Calculated properties

Q: What does HSE06 hybrid DFT give for NbNi4Al5 (P4/mmm) (remark: doubtful: it includes the strain energy of another functional's geometry)?
A: The formation enthalpy is -0.7 eV per atom.

Q: What does DFT (PBEsol) give for Lu substituting for Y in Y3Sc2Sb3 (P63/mcm) (1 in 12)?
A: The density of states N(E) averaged over approximately EF ± 0.4 eV is 0.805 states/eV per atom.

Task: estimate the optB86b-vdW result for the (010) surface of RuNiCu (Imm2) (9.0 Å film) (remark: doubtful: it includes the strain energy of another functional's geometry).
Answer: surface energy σ 2.4 J/m^2

Task: estimate the optB88-vdW result for CuGeP2 (110) (I-42d) (film 5.6 angstroms in thickness) (remark: doubtful: it includes the strain energy of another functional's geometry).
Answer: surface energy σ 1.1 J/m^2

Task: estimate the DFT (PBEsol) result for LaNi2SbN (100) (Cmcm) (film 5.6 angstroms in thickness).
Answer: density of states N(E) averaged over approximately EF ± 0.2 eV 0.878 states/eV per atom

Task: estimate the DFT (PBEsol) result for a slab model of the (100) surface of Sc2Se (approximately 7 Å thick, with Lu on the outermost Sc sites).
Answer: density of states N(E) averaged over approximately EF ± 0.2 eV 1.006 states/eV per atom

Q: What does r2SCAN meta-GGA give for a neutral vacant antimony site (next to 2 Al and 2 In) in ordered In0.75Al0.25Sb (Amm2) (32-atom supercell)?
A: The average outward displacement of the defect's nearest neighbors is 0.230 Å and the largest host-atom relaxation distance is 0.996 Å.

Task: estimate the HSE06 hybrid DFT result for Ca3PCl3 (Pm-3m).
Answer: calculated bandgap energy 2.8 eV

Q: What does r2SCAN meta-GGA give for a platinum atom occupying an iron lattice site in Cr6MnFe (P4/mmm) (site fraction 1/4) (remark: doubtful)?
A: The max. atomic spin moment ms is 3.464 μ_B.

Q: What does HSE06 hybrid DFT give for a carbon atom occupying a beryllium lattice site in zinc blende BeSe (F-43m) (site fraction 1/27)?
A: The calculated largest gap near EF is 1.704 eV and the calculated energy gap between occupied and unoccupied states is 1.704 eV.
As measured, undoped BeSe (F-43m) has a band gap of 4.2 eV.

Q: What does r2SCAN meta-GGA give for La4Co2SiGe3 (Cm)?
A: The density of states N(E) averaged over approximately EF ± 0.4 eV is 0.751 states/eV per atom and the ΔE_mix vs. C2/m La2CoGe2 and C2/m La2CoSi2 is -8.321 meV atom⁻¹.

Q: What does HSE06 hybrid DFT give for ordered PbSe0.375Te0.625 (P2/m)?
A: The calculated largest gap near EF is 0.815 eV and the calculated energy gap between occupied and unoccupied states is 0.815 eV.

Task: estimate the LDA+SOC result for MgZrRhIn (F-43m).
Answer: average electron effective mass 0.73 m_0

Task: estimate the PBEsol+SOC result for PtNi3 (R-3m).
Answer: density of states N(E) averaged over approximately EF ± 0.2 eV 1.631 states/eV per atom, max. atomic spin moment ms 0.688 μ_B and maximum on-site orbital magnetic moment (absolute value) 0.063 μ_B

Task: estimate the DFT (PBEsol) result for a slab model of the (110) surface of TiRu2Ni3Al4 (~8 Å thick).
Answer: vacuum work function 4.7 eV

Task: estimate the HSE06 hybrid DFT result for Ba2MnO4 (100) (I4/mmm) (film 9.8 angstroms in thickness) (remark: not the ground state; doubtful: it includes the strain energy of another functional's geometry).
Answer: surface energy σ 1.0 J/m^2

Q: What does rev-vdW-DF2 give for Fe3Ge (Fm-3m)?
A: The density of states N(E) averaged over approximately EF ± 0.4 eV is 0.929 states/eV per atom, the near-EF spin polarization is -9.94 % and the max. atomic spin moment ms is 2.550 μ_B.
Experiment gives Fe3Ge (Pm-3m) an ordered moment of 2.2 μB (for Fe, magnetization and Mossbauer spectroscopy).

Task: estimate the DFT (PBEsol) result for CoCu6Al (11-20) (R-3m) (film 6.0 angstroms in thickness).
Answer: nearest-neighbor distance averaged over all atoms 2.432 Å, slab thickness d between the centres of the outermost atoms 4.239 Å and minimum distance between any two atoms 2.390 Å

Q: What does vdW-DF2 give for Cu2HgSiS4 (I-42m)?
A: The formation enthalpy is -0.5 eV per atom.

Task: estimate the r2SCAN meta-GGA result for a (010) film of Co2Ni3As2 (about 11 Å thick (on the ordered crystal's own axes), with Mn for the outermost Co).
Answer: calculated bandgap energy 0.0 eV

Q: What does DFT (PBEsol) give for Ru5Ni3 (11-20) (P-6m2) (film 6.6 angstroms in thickness)?
A: The density of states N(E) averaged over approximately EF ± 0.2 eV is 1.614 states/eV per atom.

Q: What does r²SCAN+rVV10 give for a nanosheet of Sn2Ge2S3Se5 (Pm) (1 layer thick)?
A: The cleaving energy is 0.3 J/m^2.

Task: estimate the SevenNet-l3i5 (machine-learned potential) result for a neutral Pd vacancy (next to 8 Pd and 4 Te) in TaPd6Te (P4/mmm) (32-atom cell, from the pure elements).
Answer: formation enthalpy 0.6 eV

Task: estimate the r2SCAN meta-GGA result for ordered Hf0.2Ti0.8N (010) (Immm) (film 6.4 angstroms in thickness).
Answer: calculated bandgap energy 0.0 eV